Task: estimate the DFT (r2SCAN) result for AgCu2AsTe4 (I-42m).
Answer: V/N 28 Å³ per atom

Task: estimate the DFT (r2SCAN) result for full-Heusler Co2MnSn.
Answer: V/N 13 Å³ per atom
Measurements on it find a volume of 13.57 Å³/atom (diffraction).

Task: estimate the DFT (r2SCAN) result for orthorhombic DyNiGa4 (No. 63).
Answer: incompressibility 100 GPa

Task: estimate the r²SCAN with the gap of HSE06, with independent particles result for orthorhombic Bi2InTaO7 (No. 74) (gap: HSE06, wavelength: 1550, height: 310).
Answer: n_max at 1550 nm 2.40